| crystal | space group | case | theory | remark | result | experimental value |
|---|---|---|---|---|---|---|
| monoclinic ZnCuPd2 | C2/m, #12 | - | PET-OMat-S (machine-learned potential) | - | mean atomic volume 14.2 Å³ per atom | - |
| ZrPtGeSi | Pmn21 | - | PBEsol | - | mean density of states in a window of roughly ±0.2 eV centred on EF 0.278 states/eV per atom | - |
| NiCuAg3 | Cm | at 16 GPa | PBEsol | - | calculated energy band gap 0.00 eV | - |
| tetragonal Mg2Cd3Te5 | I-4m2, #119 | - | HSE06 | - | calculated energy band gap 2.15 eV | Cd0.6Mg0.4Te (alloy, F-43m): band gap = 2.35 eV (film, 5 K) |
| monoclinic rubidium cyanamide (Rb2CN2) | C2/m, #12 | - | MVS | - | electron band mass 0.62 m_e | - |
| monoclinic InBiSb2S6 | Cm, #8 | P = 8 GPa | PET-OMat-S+D3(BJ) (machine-learned potential) | - | lowest optical-branch frequency at the BZ center (negative for an imaginary mode) 46.94 1/cm | - |
| Mg2Si | Fm-3m | +2% biaxial strain in the (001) plane | PBEsol | - | mean atomic volume 21.8 Å³ per atom | unstrained Mg2Si (Fm-3m): volume = 21.22 Å³/atom (diffraction) |
| Zr2TiNbN4 | P3m1 | - | PBEsol | - | lowest optical-branch frequency at the BZ center (negative for an imaginary mode) 111.9 1/cm; phonon contribution to the basal-plane electrical resistivity at 300 K 77.53 μΩ cm; phonon-limited resistivity along the c axis at 300 K 13.59 μΩ cm; λe-ph 0.452; electron mean free path λ (300 K) 4.737 nm | - |
| Ge4TeSe7 | P3m1 | - | PBEsol | - | polycrystalline shear modulus in the Voigt-Reuss-Hill approximation 11.84 GPa; aggregate Young's modulus Y (VRH) 31.29 GPa; maximum phonon frequency at Γ (simulation cell) 254.9 1/cm; Poisson's ratio (Hill) 0.321; longitudinal wave speed cL in a polycrystal 2.794 km s⁻¹; polycrystalline shear wave velocity 1.433 km s⁻¹ | - |
| tetragonal In4NPAs2 | P-42m, #111 | - | HSE06 | - | θD from the mean sound velocity 280.8 K | - |
| tetragonal ScCa2O3Cl | P4/nmm, #129 | - | r²SCAN+D3(BJ)-ATM | without LO-TO splitting | highest Γ-point phonon frequency 710 1/cm | - |
| C54 titanium disilicide | - | -1.2% axial strain in the [001] direction | PBEsol | - | λe-ph 0.264; electron mean free path λ (300 K) 13.05 nm | - |